{"compound": "CsSrBi", "space_group": "P-62m", "method": "hybrid DFT (HSE06)", "theoretical least direct gap [eV]": 0.15}
{"compound": "KLi2H3S3", "space_group": "Cm, monoclinic", "method": "hybrid DFT (HSE06)", "theoretical least direct gap [eV]": 4.52}
{"compound": "Sr2Ni5O12", "space_group": "C2/m, monoclinic", "method": "r²SCAN+rVV10", "theoretical least direct gap [eV]": 0.87}
{"compound": "Ca3SbP", "space_group": "Pm-3m", "method": "hybrid DFT (HSE06)", "theoretical least direct gap [eV]": 1.22}
{"compound": "Rb2FeVO5", "space_group": "P21, monoclinic", "method": "hybrid DFT (HSE06)", "theoretical least direct gap [eV]": 4.53, "density [g/cm³]": 3.32}
{"compound": "molybdenum(III) fluoride (MoF3)", "space_group": "R-3c, rhombohedral", "method": "r²SCANh", "theoretical least direct gap [eV]": 3.82, "density [g/cm³]": 4.48, "measured": "density 4.64 g/cm³ (VF3 type, rhombohedral, powder, directly observed density, not X-ray)"}
{"compound": "dilithium tetrafluoroberyllate (Li2BeF4)", "space_group": "Pnma, orthorhombic", "method": "hybrid DFT (HSE06)", "theoretical least direct gap [eV]": 11.02}
{"compound": "Ba2CdBi2", "space_group": "Ibam, orthorhombic", "method": "hybrid DFT (HSE06)", "theoretical least direct gap [eV]": 0.77}
{"compound": "LiFeSe2", "space_group": "R3m, rhombohedral", "method": "hybrid DFT (HSE06)", "theoretical least direct gap [eV]": 1.68}
{"compound": "Be2(PO4)F", "space_group": "P1", "method": "DFT (r2SCAN)", "theoretical least direct gap [eV]": 7.89}
{"compound": "Cs3CuO3", "space_group": "Imm2", "method": "DFT (r2SCAN)", "theoretical least direct gap [eV]": 1.20}
{"compound": "KNbS2", "space_group": "P63/mmc, hexagonal", "method": "HSE06+D3", "theoretical least direct gap [eV]": 1.71, "density [g/cm³]": 4.34, "energy above competing phases [meV/atom]": -50}
{"compound": "LiTlSe2", "space_group": "P-4m2, tetragonal", "method": "hybrid DFT (HSE06)", "theoretical least direct gap [eV]": 1.15}
{"compound": "lithium strontium vanadate (LiSrVO4)", "space_group": "P21, monoclinic", "method": "hybrid DFT (HSE06)", "theoretical least direct gap [eV]": 5.22}
{"compound": "ScTeBr", "space_group": "Pmmn", "method": "hybrid DFT (HSE06)", "theoretical least direct gap [eV]": 1.39}
{"compound": "CaRhF6", "space_group": "R-3", "method": "hybrid DFT (HSE06)", "theoretical least direct gap [eV]": 2.36}
{"compound": "PdPtBr4", "space_group": "R-3, rhombohedral", "method": "HSE06+D3", "theoretical least direct gap [eV]": 2.13, "theoretical band gap with spin-orbit coupling [eV]": 1.80, "density [g/cm³]": 6.57, "energy above competing phases [meV/atom]": 54}
{"compound": "LiZrPtGa", "space_group": "F-43m, cubic", "method": "hybrid DFT (HSE06)", "theoretical least direct gap [eV]": 2.35}
{"compound": "NaCuSe", "space_group": "P63/mmc, hexagonal", "method": "hybrid DFT (HSE06)", "theoretical least direct gap [eV]": 1.17}
{"compound": "lanthanum oxide bromide (LaOBr)", "space_group": "P213, cubic", "method": "HSEsol", "theoretical least direct gap [eV]": 5.95, "density [g/cm³]": 5.91, "measured": "LaOBr (P4/nmm): optical gap 5.35 eV (powder, diffuse reflectance edge); LaOBr (PbFCl type, P4/nmm): density 6.11 g/cm³ (X-ray density from lattice constants, X-ray diffraction)"}
{"compound": "AgHgTeI", "space_group": "Pmma, orthorhombic", "method": "HSE06+D3", "theoretical least direct gap [eV]": 2.37, "density [g/cm³]": 7.14, "energy above competing phases [meV/atom]": 33}
{"compound": "K3ScCl6", "space_group": "P21/c, monoclinic", "method": "r²SCAN+rVV10", "theoretical least direct gap [eV]": 4.66}
{"compound": "Li2ZnBe2Se4", "space_group": "I-42m, tetragonal", "method": "r²SCANh", "theoretical least direct gap [eV]": 3.08, "density [g/cm³]": 4.15, "energy above competing phases [meV/atom]": 219}
{"compound": "Rb2AgIrBr6", "space_group": "Fm-3m, cubic", "method": "HSEsol", "theoretical least direct gap [eV]": 1.51, "density [g/cm³]": 5.45}
{"compound": "CuCr5S8", "space_group": "Cm", "method": "DFT (r2SCAN)", "theoretical least direct gap [eV]": 0.68}
{"compound": "BaSi3P2Se4", "space_group": "C2", "method": "hybrid DFT (HSE06)", "theoretical least direct gap [eV]": 2.69}
{"compound": "K2MgNi3O8", "space_group": "C2/m, monoclinic", "method": "hybrid DFT (HSE06)", "theoretical least direct gap [eV]": 2.86}
{"compound": "CrV3AsSe3", "space_group": "P3m1, trigonal", "method": "DFT (r2SCAN)", "theoretical least direct gap [eV]": 0.54}
{"compound": "BaGa2SiTe6", "space_group": "P1, triclinic", "method": "HSEsol", "theoretical least direct gap [eV]": 2.10, "density [g/cm³]": 5.43}
{"compound": "bismuth iron chromium oxide (Bi2FeCrO6)", "space_group": "Pc, monoclinic", "method": "r²SCAN+U", "theoretical least direct gap [eV]": 2.19, "measured": "Bi2FeCrO6 (alloy, R3c): band gap 2.7 eV (film, optical transmission)"}
{"compound": "NaLu2NF4", "space_group": "C2/c, monoclinic", "method": "hybrid DFT (HSE06)", "theoretical least direct gap [eV]": 3.05}
{"compound": "LuYF6", "space_group": "Fm-3m, cubic", "method": "DFT (r2SCAN)", "theoretical least direct gap [eV]": 6.92}